Simulation summary

According to r²SCAN, CuAsS (No. 164) (ε_biax = -1.6% in the (10-10) plane) has a volume of 18.9 Å³ per atom. Measurements on unstrained CuAsS (Pnma) find a volume of 19.35 Å³/atom (298 K, diffraction).
According to HISS+SOC, Sr2Hf3O8 (No. 12) (under 1.5 GPa pressure) has a calculated smallest direct gap of 7.006 eV.
According to OFR2, VRuAgAu (No. 47) (remark: doubtful) has a density of states within about 0.2 eV of the Fermi level of 0.499 states/eV per atom, a mean Fermi velocity of 2.994 10⁵ m/s, a spin polarisation near the Fermi level of 73.46 % and a largest spin moment on one atom of 1.454 μB.
According to GGA-PBEsol, InAl2P2Sb (No. 119) has a mean electron effective mass of 0.19 electron masses.